First-principles data

With HSE06, we obtain for CuTaO₃ (copper tantalum oxide) (space group C2/m) a computed E_gap of 2.9 eV. In experiments on CuTaO3 (R-3c), the band gap is 2.23 eV (powder, diffuse reflectance).